TaOI2 (C2/m): calculated and measured properties

Volume
- calculated, r2SCAN+D3(BJ): 27 Å³/atom
- calculated, rVV10: 27.43 Å³/atom
- calculated, MACE-MPA-0+D3(BJ) (machine-learned potential): 26.94 Å³/atom
- calculated, optB86b-vdW: 26.93 Å³/atom
- calculated, DFT (PBE): 31.44 Å³/atom
- calculated, PET-MAD-S 1.6+D3(BJ) (machine-learned potential): 26.64 Å³/atom
- calculated, rev-vdW-DF2: 26.99 Å³/atom
- calculated, HSE06+D3: 25.58 Å³/atom
- calculated, r2SCAN+D4: 27.39 Å³/atom
- calculated, r2SCAN+rVV10: 26.85 Å³/atom
- measured: 26.61 Å³/atom (293 K, diffraction)